Rb₂TlInCl₄ [P2/m, monoclinic] was studied in HSE06 hybrid DFT, where its calculated bandgap equals 3.7 eV.
RbSb₂Se₄ [P1̄, triclinic] was studied in HSE06 hybrid DFT, where its calculated bandgap equals 1.6 eV.
Within r2SCAN meta-GGA, BaAl₅ [P6/mmm, hexagonal] is found to have a calculated bandgap of 0.0 eV.
Within HSE06 hybrid DFT, Ce₅ThN₆ [C2/m, monoclinic] is found to have a calculated bandgap of 0.0 eV.
Within HSE06 hybrid DFT, K2InAsCl6 [R3] is found to have a calculated bandgap of 1.6 eV.
Ba2YWO6 [R-3m] was studied in r2SCAN+U, where its calculated bandgap equals 1.0 eV.
Within HSE06 hybrid DFT, Pd3Se2 [Cmcm] is found to have a calculated bandgap of 0.0 eV.
Within HSE06 hybrid DFT, YSc₃Se₄ [Cmmm, orthorhombic] is found to have a calculated bandgap of 0.0 eV.
K4In3RuO8 [R-3m] was studied in HSE06 hybrid DFT, where its calculated bandgap equals 2.1 eV.
Sr₃SeS₂ [Immm, orthorhombic] was studied in HSE06 hybrid DFT, where its calculated bandgap equals 3.2 eV.
Within r2SCAN meta-GGA, TlAsTeO6 [P312] is found to have a calculated bandgap of 2.5 eV.
Within r2SCAN+rVV10, La3CI5 [P-1] is found to have a calculated bandgap of 0.2 eV.
Ca2Sc2Pb2O [I4/mmm] was studied in HSE06 hybrid DFT, where its calculated bandgap equals 0.0 eV.
Within HSE06 hybrid DFT, LiAgBa₂Br₆ [P2₁/c, monoclinic] is found to have a calculated bandgap of 4.5 eV.
CsTa₂S₄ [Pnnm, orthorhombic] was studied in r2SCAN+rVV10, where its calculated bandgap equals 0.0 eV.
SrEuCdO2Cl2 [Cm] was studied in HSE06 hybrid DFT, where its calculated bandgap equals 1.4 eV.
Within HSE06 hybrid DFT, YbSiCl [P3̄m1, trigonal] is found to have a calculated bandgap of 0.0 eV.
Ba₂Bi₂Se₅ [P3̄m1, trigonal] was studied in HSE06 hybrid DFT, where its calculated bandgap equals 1.1 eV.
IrIn₂Sn [Cmcm, orthorhombic] was studied in r2SCAN meta-GGA, where its calculated bandgap equals 0.0 eV.
Within HSE06 hybrid DFT, Ag₂InBS₄ [I4̄, tetragonal] is found to have a calculated bandgap of 2.1 eV.
NaGdHgF₆ [P3, trigonal] was studied in HSE06 hybrid DFT, where its calculated bandgap equals 5.4 eV.
Within r2SCAN+U, LiNp2F8 [C2/m] is found to have a calculated bandgap of 0.1 eV.
Within HSE06 hybrid DFT, MnPdTe₄ [C2/m, monoclinic] is found to have a calculated bandgap of 0.0 eV.
Pt2Cu2ZnGa2 [C2/m] was studied in r2SCAN meta-GGA, where its calculated bandgap equals 0.0 eV.
Fr2Ca3I8 [C2/m] was studied in r2SCAN+rVV10, where its calculated bandgap equals 4.3 eV.
A15 V₃Au was studied in r2SCAN meta-GGA, where its calculated bandgap equals 0.0 eV. Measurements on V3Au (Pm-3n) find a band gap of 0 eV (A15, a metal, no gap).
Ca₂Os₂O₇ [C2, monoclinic] was studied in HSE06 hybrid DFT, where its calculated bandgap equals 1.6 eV. Measurements on Ca2Os2O7 (Imma) find an optical gap of 0.24 eV (roughly, a direct gap, at 20 K, by linear extrapolation of optical conductivity, on a polycrystal).
YScZn [I4mm] was studied in r2SCAN meta-GGA, where its calculated bandgap equals 0.0 eV.
CaPaAsO₂ [I4mm, tetragonal] was studied in HSE06 hybrid DFT, where its calculated bandgap equals 0.7 eV.
Within HSE06 hybrid DFT, Te [Cmmm] is found to have a calculated bandgap of 0.0 eV. In the lab, Te (P3121) shows a band gap of 0.34 eV (crystalline Te).
Sr₂Cu₂ThSe₅ [C2/m, monoclinic] was studied in HSE06 hybrid DFT, where its calculated bandgap equals 1.3 eV.
Within r2SCAN meta-GGA, Sr₂PtGe₂ [C2/m, monoclinic] is found to have a calculated bandgap of 0.0 eV.